Computed values

beta-Ge3N4 (space group P63/m), +0.75% uniaxial strain along [1-100]; B3LYP; calculated smallest direct gap: 3.999 eV
orthorhombic Br$_3$Cs$_2$F$_3$Pt (space group Fmm2); PBE0; calculated smallest direct gap: 3.697 eV
Ge2SbInTe5 (space group P3m1); HSEsol; calculated smallest direct gap: 0.815 eV
rhombohedral Ca$_2$IP (space group R$\bar{3}$m); HSE06@PBE; calculated smallest direct gap: 2.918 eV
monoclinic In2GaAlN4 (space group Cm), +2.25% strain along [100], no Poisson relaxation; BLYP; calculated smallest direct gap: 0.740 eV
monoclinic Cd$_4$S$_6$Si (space group Cc); HSE06+D3(BJ); calculated smallest direct gap: 2.686 eV; vs experiment: band gap = 2.75 eV (monoclinic)
rock-salt GaN (space group Fm$\bar{3}$m), ε$_{biax}$ = -1.5% in the (001) plane; PW91; calculated smallest direct gap: 2.361 eV; vs experiment: unstrained GaN (wurtzite, P63mc): band gap = 3.3 eV
orthorhombic Al$_2$GaSb$_3$ (space group Imm2); PBE; calculated smallest direct gap: 0.960 eV
TiSi3C4 (space group P3m1), on the lattice of HfSi3C4; GFN1-xTB (tight binding); calculated smallest direct gap: 0.788 eV
rhombohedral ordered Cd$_{0.5}$Zn$_{0.5}$O (space group R3m); PBE+D3(BJ) (remark: doubtful: the gap is so narrow that the bands may be crossed or inverted); calculated smallest direct gap: 0.022 eV
ScAlN2 (space group Pna21), -1.5% biaxial strain in the (100) plane; HSE06; calculated smallest direct gap: 3.604 eV
orthorhombic O$_8$Si$_3$Ti (space group Cmmm); B3LYP; calculated smallest direct gap: 3.898 eV
orthorhombic HfO$_8$Ti$_2$Zr (space group C222); PBEsol; calculated smallest direct gap: 2.245 eV
tetragonal ordered Zr$_{0.5}$Ti$_{0.5}$O$_2$ (space group I$\bar{4}$m2), uniaxially strained by +2.4% along [110]; HSEsol; calculated smallest direct gap: 3.922 eV; vs experiment: unstrained Zr0.5Ti0.5O2 (alloy, Pbcn): band gap = 3.65 eV (diffuse reflectance at room temperature)
TaNb2BiO10 (space group Amm2), on the lattice of TaNb2VO10; PBE; calculated smallest direct gap: 1.697 eV
orthorhombic GaN$_3$ScY (space group Cmmm); r2SCAN; calculated smallest direct gap: 0.993 eV
monoclinic HfO$_7$SiY$_2$ (space group Cm); PBE; calculated smallest direct gap: 4.907 eV
tetragonal HfO$_6$Pb$_2$Ti (space group I4mm); PBEsol; calculated smallest direct gap: 2.630 eV
Al2AsPO8 (space group P222), -0.8% biaxial strain in the (100) plane; PBE0@PBE; calculated smallest direct gap: 6.309 eV
GeO, sheet; PW91; calculated smallest direct gap: 2.015 eV
trigonal Bi$_3$GeSbTe$_7$ (space group P3m1); HSEsol (remark: doubtful: the step to a band edge, which was taken from another method's bands, may not hold here); calculated smallest direct gap: 0.568 eV
tetragonal ordered Zr$_{0.5}$Hf$_{0.5}$O$_2$ (space group I$\bar{4}$m2), ε$_{biax}$ = +3% in the (001) plane; PBEsol; calculated smallest direct gap: 3.987 eV
Cd2As2O7 (space group C2/m), on the lattice of Zn2As2O7; PBE+D3(BJ); calculated smallest direct gap: 2.620 eV
GaSe, sheet; PBEsol; calculated smallest direct gap: 2.207 eV
Mg3ZnO4 (space group P3m1), +3% biaxial strain in the (11-20) plane; mBJ; calculated smallest direct gap: 3.778 eV
KScBiTaO6 (space group P4mm); LAK; calculated smallest direct gap: 2.453 eV
cesium sodium aluminum chloride (Cs2NaAlCl6) (space group Fm-3m, #225); PBE; calculated smallest direct gap: 3.976 eV
pseudocubic CdIn$_2$Se$_4$, under uniaxial strain of -3.6% in the [100] direction, other dimensions fixed; PBEsol; calculated smallest direct gap: 0.931 eV; vs experiment: unstrained CdIn2Se4 (P-42m): smallest direct gap = 1.72 eV (photocurrent spectral response in a photoelectrochemical cell)
monoclinic HfO$_4$Sn (space group P2/c), -3.6% biaxial strain in (010), no Poisson relaxation; HSE06@PBE; calculated smallest direct gap: 5.570 eV
zinc-blende AsGa; GW (G0W0@PBE); calculated smallest direct gap: 1.354 eV; vs experiment: band gap = 1.43 eV (sphalerite, at Γ)
rhombohedral Fe$_2$HfO$_6$Zn (space group R3), shear strain of +1.5% between the [0001] and [11$\bar{2}$0] directions; PBE; calculated smallest direct gap: 0.821 eV
WMoS2Se2 (space group Pm), -1.5% biaxial strain in the (001) plane; HSE06@PBE; calculated smallest direct gap: 1.530 eV; vs experiment: WMoS2Se2 (alloy, P63/mmc): optical gap = 1.74 eV (nanostructure, UV-Vis absorbance)